DFT results

With SevenNet-l3i5 (machine-learned potential), we obtain for VNiSi [F-43m, No. 216] a formation energy per atom of -0.4 eV/atom.
With DFT-HSE06, we obtain for sodium tantalate [R3c, No. 161] a calculated minimum direct energy gap of 4.161 eV. As measured, NaTaO3 (perovskite, Pnma) has a band gap of 4.0 eV (approximate).
Calculations on Tl<sub>3</sub>AlGa<sub>2</sub>S<sub>3</sub>Se<sub>3</sub> [Cm, No. 8] with r²SCAN+D3(BJ) (remark: doubtful) yield a hole effective mass m<sub>h</sub>* harmonically averaged over directions of 0.475 m_e.
With PW91, we obtain for α-cristobalite silica (ε<sub>biax</sub> = +2% in the (100) plane) a volume of 14 A^3/atom. When unstrained SiO2 (P41212) is measured, the volume is 14.36 Å³/atom (301 K, diffraction).
Calculations on Hf<sub>3</sub>Zr<sub>2</sub>CN<sub>4</sub> [Immm, No. 71] (ε<sub>biax</sub> = +3.6% in the (001) plane) with DFT-PBEsol yield a cell length a of 3.325 Å, a unit-cell edge length b of 4.699 Å, a c lattice constant of 15.73 Å, a calculated density of 10.62 g/cm³, a ⟨d<sub>NN</sub>⟩ of 2.283 Å and a shortest Zr–X distance (X in the first shell) of 2.299 Å.
Calculations on InAlAsSb [Pmm2, No. 25] with DFT-PBEsol yield a calculated density of 4.930 g/cm³, a ⟨d<sub>NN</sub>⟩ of 2.584 Å, a cell length a of 4.297 Å, a unit-cell edge length b of 4.341 Å, a c lattice constant of 6.112 Å and a mean distance d<sub>avg</sub> of the 4 nearest atoms from the Al site of 2.583 Å.
With DFT-PBE, we obtain for an atomically thin sheet of AsTeCl a formation energy per atom of -0.3 eV/atom.
With DFT (LDA), we obtain for Ti2HfCN2 [P3m1] a formation energy per atom of -1.8 eV/atom.
Calculations on Pt<sub>2</sub>Al<sub>3</sub> [P-3m1, No. 164] with rSCAN yield a volume of 16 A^3/atom.
With optB88-vdW, we obtain for rock salt scandium nitride (+0.5% uniaxial strain parallel to [001]) a lowest zone-centre optic mode frequency (negative when imaginary) of 265.4 1/cm.
With PW91, we obtain for Cu3Au-type Pt<sub>3</sub>Zn (in the Pt<sub>3</sub>Ag lattice) (remark: doubtful) an average band velocity magnitude at E<sub>F</sub> of 3.669 10⁵ m/s.
Calculations on NiCoCu4Al6 [P2/m] with DFT-PBEsol yield a volume of 13 A^3/atom.
Calculations on SrSnHf2O6 [P4/mmm] with HSE06@PBE yield a calculated minimum direct energy gap of 4.175 eV.
Calculations on Co<sub>3</sub>NiSi<sub>8</sub> [Pmmm, No. 47] (ε<sub>biax</sub> = +2% in the (001) plane) with DFT-PBEsol yield a maximum distance from Ni to its first-shell neighbors of 2.344 Å and a strain along the (001) plane normal of -1.705 %.
Calculations on calcite-type scandium borate (shear strain of +2.4% between the [0001] and [1-100] directions) with DFT-PBEsol (remark: doubtful) yield a m<sub>e</sub>* of 1.37 m_e.
With MACE-MPA-0 (machine-learned potential), we obtain for CuMnS<sub>2</sub> [R-3m, No. 166] an incompressibility of 63 GPa.
Calculations on K<sub>5</sub>RbS<sub>6</sub> [Amm2, No. 38] (ε<sub>biax</sub> = -1.5% in the (100) plane) with DFT-PBE yield a cell length a of 6.074 Å, a unit-cell edge length b of 14.76 Å, a c lattice constant of 8.480 Å, a calculated density of 2.068 g/cm³, a ⟨d<sub>NN</sub>⟩ of 2.672 Å and a shortest K–X distance (X in the first shell) of 3.132 Å.
With r²SCAN+D3(BJ), we obtain for MgZnAsI [P3m1] a calculated band gap E<sub>g</sub> of 0.9 eV.
Calculations on CoPdNi [P3m1, No. 156] with MACE-MPA-0 (machine-learned potential) yield an incompressibility of 188 GPa.
Calculations on Cs<sub>2</sub>AgGaCl<sub>6</sub> [P4/mmm, No. 123] (at 4 GPa) with DFT-PBEsol yield a cell length a of 4.922 Å, a c lattice constant of 9.915 Å, a calculated density of 4.536 g/cm³, a ⟨d<sub>NN</sub>⟩ of 2.597 Å, a shortest Ag–X distance (X in the first shell) of 2.461 Å and a maximum distance from Ag to its first-shell neighbors of 2.461 Å.
With TASK, we obtain for WMoSe4 [P-3m1] a calculated minimum direct energy gap of 1.406 eV. Experiment gives WMoSe4 (alloy, P63/mmc) a smallest direct gap of 1.6 eV (80 K, reflectance).
Calculations on Hf<sub>3</sub>P<sub>2</sub>S<sub>3</sub> [P-62m, No. 189] with DFT-PBE yield a density of electronic states g(E) within roughly 0.2 eV on either side of the Fermi level of 0.148 states/eV per atom.
Calculations on MnPtNi<sub>2</sub> [Pmm2, No. 25] (ε<sub>biax</sub> = -0.8% in the (010) plane) with DFT-PBE yield a calculated band gap E<sub>g</sub> of 0.0 eV.
With MACE-MPA-0 (machine-learned potential), we obtain for In<sub>2</sub>CO [Fd-3m, No. 227] a maximum phonon frequency at Γ (simulation cell) of 540.8 1/cm and an energy relative to the R-3m ordering of -4.556 meV per atom.